First-principles data

rev-vdW-DF2 gives a Cu dopant on a Pt site (CuPt) in intermetallic Y4PtAl3 (Pmm2) (1 in 4) (remark: doubtful: it includes the strain energy of another functional's geometry) a substitution energy of 2.1 eV.
GAM gives a (100) slab of Se4Sr5Te (I4/m) (14.9 Å film) an electron affinity of 2.2 eV.
hybrid DFT (HSE06) predicts that the calcium copper arsenide CaCu2As2 (P4/nmm) has a DOS within ~0.2 eV of EF of 0.231 states/eV per atom.
hybrid DFT (HSE06) predicts that a (100) slab of intermetallic Pd3In (Pmmn) (9.2 Å film) has a DOS within ~0.2 eV of EF of 0.334 states/eV per atom.
SCAN+rVV10 gives a Na dopant on a Zr site (NaZr) in cubic zirconium monocarbide (1 in 16) a DOS within ~0.4 eV of EF of 0.263 states/eV per atom.
r2SCAN+SOC gives a neutral vacant Hf site (VHf) in hafnium zirconium niobium sulfide Hf2Zr2NbS10 (P-3m1) (45-atom cell, from the pure elements) (remark: doubtful: it includes the strain energy of another functional's geometry) an E_f of 7.7 eV.
DFT (r2SCAN) predicts that the (100) surface of YNiGe3 (Cmmm) (4.0 Å film) has a mean NN distance of 2.467 angstrom, a film thickness measured between the outermost atomic centers of 2.284 angstrom and a minimum nearest-neighbour distance of 2.326 angstrom.
DFT (PBEsol) predicts that a neutral vacant C site (VC) in CSi6Sn (P1) (32-atom cell, from the pure elements) has an E_f of -0.9 eV.
hybrid DFT (HSE06) predicts that a thin film exposing the (110) face of titanium ruthenium silicide TiRu2Si (about 15 Å thick) has a calculated band gap Eg of 0.0 eV.
hybrid DFT (HSE06) predicts that Ca2NbN3 (C2/c) (remark: doubtful: it includes the strain energy of another functional's geometry) has a heat of formation of -1.3 eV atom⁻¹.
HSEsol predicts that a thin film exposing the (11-20) face of scandium tin nitride Sc2SnN (about 10 Å thick (on the ordered crystal's own axes), with Lu for the outermost Sc) has a work function Φ of 3.0 eV.
hybrid DFT (HSE06) predicts that an Ir dopant on a Cd site (IrCd) in copper cadmium tin telluride Cu2CdSnTe4 (I-42m) (1 in 4) (remark: doubtful: it includes the strain energy of another functional's geometry) has a substitution energy of 2.6 eV.
DFT (r2SCAN) predicts that a neutral vacant Cu site (VCu) in intermetallic AuAgCu2 (Pmmm) (32-atom cell) has an average displacement of first-nearest-neighbor atoms away from the defect site of -0.021 angstrom and a largest atomic shift in the host crystal of 0.161 angstrom.
hybrid DFT (HSE06) predicts that a (110) film of Ta4Nb4Mo (about 14 Å thick (on the ordered crystal's own axes)) has a DOS within ~0.2 eV of EF of 0.985 states/eV per atom.
DSH predicts that the neutral Mo self-interstitial (Mo(i)) in MoS3SeW (Cm) (36-atom cell) (remark: doubtful) has a calculated largest Eg near the Fermi energy of 0.520 eV.
DFT-LDA gives a (010) slab of intermetallic Rh5Al (Cmmm) (11.4 Å film) a work function Φ of 5.1 eV.
DFT (PBEsol) gives a Pt dopant on an Y site (PtY) (site 2 of 4) in barium yttrium oxide Ba3Y4O9 (R3) (1 in 8) a calculated largest Eg near the Fermi energy of 2.772 eV and a calculated gap between the highest occupied and lowest unoccupied levels of 0.029 eV. Experiment gives undoped Ba3Y4O9 (R3) a band gap of 5.59 eV (powder, diffuse reflectance).
DFT-LDA predicts that a N dopant on a C site (NC) in gamma-molybdenum monocarbide (P-6m2) (1 in 18) has a DOS within ~0.4 eV of EF of 0.205 states/eV per atom.
PET-MAD-S 1.6 (machine-learned potential) predicts that the niobium vanadium carbide Nb2VC2 (P4/mbm) has a G_VRH of 130.3 GPa, a Young's modulus (Voigt–Reuss–Hill average) of 331.0 GPa, an elastic constant C11 of 429.1 GPa, an elastic constant C12 of 167.3 GPa, an elastic constant C13 of 126.8 GPa and an elastic constant C33 of 455.8 GPa.
DFT (r2SCAN) predicts that a neutral Ir-on-Si antisite in TaIrSi (Pnma) (24-atom cell) has a DOS within ~0.4 eV of EF of 0.361 states/eV per atom.
SevenNet-0 (machine-learned potential) gives a P dopant on a S site (PS) in magnesium silver titanium sulfide MgAg2TiS4 (I-4) (1 in 16) a substitution energy of 1.7 eV.
DFT (PBEsol) predicts that a thin film exposing the (10-10) face of intermetallic Sr2RhGa6 (about 10 Å thick (on the ordered crystal's own axes), with In for the outermost Ga) has a DOS within ~0.2 eV of EF of 0.496 states/eV per atom.
hybrid DFT (HSE06) gives neutral Ge on the Ni site (GeNi) in nickel hafnium germanide Ni2HfGe2 (I4/mmm) (25-atom cell, from the pure elements) (remark: doubtful: it includes the strain energy of another functional's geometry) an E_f of 2.1 eV.
DFT (PBEsol) gives germanium (I4/mmm) an average volume per atom of 24 A^3/atom. In experiments on Ge (Fd-3m), the volume is 22.63 Å³/atom (diffraction).
DFT (r2SCAN) predicts that a P dopant on an O site (PO) (next to 1 Al) in tricalcium aluminate (I4/mmm) (1 in 30) has a total spin moment per cell of 1 μB and a maximum local spin moment of 0.398 μB.
hybrid DFT (HSE06) gives a (001) slab of cadmium orthosilicate (Fddd) (5.9 Å film) an IP of 7.7 eV.
DFT (r2SCAN) predicts that a (010) slab of scandium indium nitride Sc2InN3 (Pmmn) (6.8 Å film) has an electron affinity of 2.5 eV.
DFT (PBEsol) predicts that a B dopant on a C site (B(C)) (next to 3 Ti and 3 V) in C2N2Ti5V3 (Cm) (1 in 4) has a substitution energy of 1.1 eV.
DFT (r2SCAN) predicts that a (110) slab of intermetallic Ni3In4 (C2/m) (11.6 Å film) has a work function Φ of 4.2 eV.
r2SCAN+rVV10 predicts that the silver tin indium selenide AgSnInSe3 (Cmcm) has an average volume per atom of 25 A^3/atom.
DFT-LDA predicts that a (100) slab of scandium copper boride ScCuB (Cmcm) (3.4 Å film) has a work function Φ of 3.4 eV.
DFT (r2SCAN) gives WIrRh3Ni3 (P-4m2) a DOS within ~0.4 eV of EF of 1.026 states/eV per atom, a spin polarization near the Fermi level of -23.10 % and a maximum local spin moment of 0.733 μB.